| formula | space group | system | method | remark | result | experiment |
|---|---|---|---|---|---|---|
| PbGe | P63/mmc | P = 4.5 GPa | PBEsol+SOC | - | DOS at EF 0.522 states/eV per atom | - |
| SrCaHfTaO6 | I-4 | - | MACE-MPA-0 (machine-learned potential) | - | lowest optical-branch frequency at the BZ center (negative for an imaginary mode) -107.3 1/cm | - |
| Cs2AgBiBr6 | Fm-3m | -0.75% strain applied along the [111] axis | GLLB-SC | - | computed direct band gap 3.334 eV | Cs2AgBiBr6 (Fm-3m): smallest direct gap = 2.5 eV (film, optical absorption) |
| GaAlO3 | Cm | (001) biaxial strain, ε = +0.75% | PBEsol | - | lattice constant a 12.16 Å; lattice constant b 3.005 Å; length of lattice vector c 5.700 Å; crystal density 4.755 g/cm³; average nearest-neighbor distance 1.830 Å; d_min(O–first shell) 1.777 Å | - |
| Sc4Se3Te3 | P2/m | - | LDA | - | volume 25 Å^3/atom | - |
| SnSi11 | Cm | - | GFN1-xTB (tight binding) | - | polycrystalline longitudinal elastic wave velocity vl 7.304 km/s; polycrystalline transverse sound velocity 4.043 km/s; ΘD (elastic) 474.1 K | - |
| Pb2TiSnO6 | P4/mmm | same cell size and shape as Ca2TiSnO6 | PBE | - | computed electronic band gap 1.9 eV | - |
| B2 TiRu | Pm-3m | +3% strain applied along the [001] axis | LDA | - | lowest optical-branch frequency at the BZ center (negative for an imaginary mode) 218.7 1/cm | - |
| W2Mo2Se7Te | Pm | - | rev-vdW-DF2 | - | volume 21 Å^3/atom | - |
| RhCo | P-6m2 | -2% biaxial strain in the (0001) plane | PBE | - | lattice constant a 2.607 Å; length of lattice vector c 4.249 Å; crystal density 10.75 g/cm³; average nearest-neighbor distance 2.604 Å; d_min(Rh–first shell) 2.604 Å; first-shell Rh bond distance (max.) 2.607 Å | - |
| WTiO4 | P2/c | - | PBE | doubtful: the average over energy may be far from the value at the Fermi level itself, and can even change the other way | D(E) averaged from about 0.4 eV below to about 0.4 eV above EF 0.348 states/eV per atom | - |
| SrZrO3 | Pm-3m | same cell size and shape as SrTiO3 | HSE06 | - | computed direct band gap 5.281 eV | - |
| L12 TiPt3 | Pm-3m | - | WC | - | volume 15 Å^3/atom | volume = 14.80 Å³/atom (diffraction) |
| Pd3Fe | Pm-3m | same cell size and shape as Ni3Fe | PBEsol | - | lowest optical-branch frequency at the BZ center (negative for an imaginary mode) 236.3 1/cm | - |
| Cu2O | Pn-3m | - | PBEsol | - | bulk modulus B 130 GPa | bulk modulus = 112 GPa (cuprite, simple cubic, quoted earlier experiment) |
| CdMnTe2 | P4/mmm | - | PBE | not the ground state | enthalpy of formation -0.1 eV per atom | - |
| Sn2Si4C5Ge | Pm | +1.2% uniaxial strain along [100] | r²SCAN | - | D(E) averaged from about 0.4 eV below to about 0.4 eV above EF 0.085 states/eV per atom; energy relative to the unstrained structure 1.151 meV per atom; axial stress under uniaxial loading (tensile positive) 2.449 GPa | - |
| tausonite (SrTiO3) | - | - | PBEsol | - | volume 12 Å^3/atom | volume = 11.91 Å³/atom (diffraction) |
| ScGaO3 | R3c | - | SevenNet-l3i5 (machine-learned potential) | - | volume 11 Å^3/atom | - |
| Fe2PtNi | Cmmm | -3% strain applied along the [001] axis | PBE | - | computed electronic band gap 0.0 eV | - |
| SrSnTi2S6 | P4/mmm | - | PBE | - | volume 22 Å^3/atom | - |
| NaMn2InTe4 | I-42m | - | PBE | - | net magnetization 0.0 μB/atom | - |
| NbNO | I41md | (001) biaxial strain, ε = +1.5% | AM05 | - | volume 13 Å^3/atom | unstrained NbNO (P21/c): volume = 10.65 Å³/atom (diffraction) |
| InSbPAs | Pmm2 | - | r²SCAN | doubtful: it relaxed to a cell whose proportions differ from the given one's by over 8% | D(E) averaged from about 0.2 eV below to about 0.2 eV above EF 0.221 states/eV per atom; average band velocity magnitude at EF 6.723 10⁵ m/s | - |
| NaSnN | P63mc | - | HSE06@PBE | - | computed direct band gap 2.100 eV | - |
| HfZrN2 | P-6m2 | - | PW91 | - | enthalpy of formation -1.8 eV per atom | - |
| β-Zn2V2O7 | - | under uniaxial strain of -3.6% in the [100] direction, other dimensions fixed | r²SCAN | - | average nearest-neighbor distance 1.762 Å; d_min(V–first shell) 1.698 Å; first-shell V bond distance (max.) 1.756 Å | - |
| W2MoSi6 | C2/m | - | r²SCAN | - | volume 13 Å^3/atom | - |
| Ga2TeSe | R3m | under biaxial strain of +2% in the (0001) plane, other dimensions fixed | PBE+D3(BJ) | without LO-TO splitting | highest optical phonon frequency at Γ 279 1/cm | - |
| LiHg3Ga3Bi | P4mm | - | PBE | - | computed electronic band gap 0.0 eV | - |
| RhCo3 | Cmmm | - | MACE-MPA-0 (machine-learned potential) | without LO-TO splitting | highest optical phonon frequency at Γ 242 1/cm | - |
| Li6MnV2F18 | P1 | - | r²SCAN | - | largest local magnetic moment (spin contribution) 2.820 Bohr magnetons | - |